Calculated properties

[DFT-r2SCAN] ordered Cd0.25Hg0.75S (P-43m, #215): volume = 26 Å3/atom
[DFT (LDA)] monoclinic NiP2 (C2/c, #15): volume = 14 Å3/atom; vs lab value: volume = 14.59 Å³/atom (diffraction)
[SevenNet-0 (machine-learned potential)] RbGeSbI6 (P312): volume = 50 Å3/atom
[DFT-PBEsol] Cd3N2 (P63/mmc, #194): volume = 16 Å3/atom
[DFT-PBEsol] VZr3CN (Imm2, #44): volume = 15 Å3/atom
[r²SCAN+SOC] ZnHfMg (P4/nmm, #129): volume = 19 Å3/atom
[DFT-HSE06] ZnCoLa (P-6m2, #187) (remark: doubtful: a missing or small moment may come from starting with too little spin, or none): volume = 21 Å3/atom
[vdW-DF2] CdRh2Pt (Cmmm, #65): volume = 17 Å3/atom
[vdW-DF3-opt1] Mg2PN3 (Cmc21): volume = 11 Å3/atom; vs lab value: volume = 10.87 Å³/atom (diffraction)
[DFT-HSE06] Ce2TeH4 (R-3m, #166): volume = 16 Å3/atom
[r²SCAN0] wurtzite BP: volume = 11 Å3/atom; vs lab value: BP (F-43m): volume = 11.77 Å³/atom (diffraction)
[HSE06+D3] SiH3Br (Cmc21, #36), 3 GPa: volume = 14 Å3/atom
[DFT-r2SCAN] HgMg2Ge (Fm-3m, #225): volume = 20 Å3/atom
[vdW-DF2] Zn2Cu2Ca (I4/mmm, #139): volume = 20 Å3/atom
[DFT-r2SCAN] AlRbBr6 (P1, #1): volume = 39 Å3/atom
[DFT-r2SCAN] Co3MoSi4 (R3, #146): volume = 12 Å3/atom
[r²SCAN+D3(BJ)] Cu (Fm-3m, #225), +0.5% (110) biaxial strain: volume = 11 Å3/atom; vs lab value: unstrained Cu (Fm-3m): volume = 11.79 Å³/atom (293 K, diffraction)
[DFT-HSE06] Bi2O2Se (I4/mmm, #139), +1.5% (110) biaxial strain: volume = 19 Å3/atom; vs lab value: unstrained Bi2O2Se (I4/mmm): volume = 18.49 Å³/atom (diffraction)
[DFT (LDA)] rock-salt ScSe, +1.5% (110) biaxial strain: volume = 19 Å3/atom; vs lab value: unstrained ScSe (Fm-3m): volume = 20.09 Å³/atom (diffraction)
[TM] ZnScRbBr6 (P312, #149): volume = 34 Å3/atom
[GFN1-xTB (tight binding)] Al4GaBP6 (Cm, #8): volume = 20 Å3/atom
[DFT-PBEsol] PtTa2 (P4/nmm, #129): volume = 17 Å3/atom
[PBEsol+D3] antiperovskite Ca3NBi (Pm-3m, #221): volume = 22 Å3/atom; vs lab value: volume = 23.36 Å³/atom (diffraction)
[DFT-PBEsol] chalcostibite CuSbS2, 6 GPa: volume = 19 Å3/atom; vs lab value: CuSbS2 (Pnma) at ambient pressure: volume = 20.69 Å³/atom (diffraction)
[DFT-PBEsol] Ru3WGe4 (R3, #146): volume = 14 Å3/atom
[PET-OMat-S (machine-learned potential)] InGaZnO4 (R3m): volume = 12 Å3/atom
[DFT-r2SCAN] BiZn4CsAs2 (P4/mmm, #123): volume = 25 Å3/atom
[BEEF-vdW] GaHf2As3 (P-4m2, #115): volume = 19 Å3/atom
[DFT-HSE06] Al4CS2O2 (Cmc21, #36): volume = 16 Å3/atom
[DFT-HSE06] Ga3InP3As (R3m, #160): volume = 22 Å3/atom
[DFT-PBEsol] Nb2SrBaO6 (Fm-3m, #225), 7.5 GPa: volume = 13 Å3/atom
[DFT-r2SCAN] VLiRbKTe4 (I-4, #82): volume = 38 Å3/atom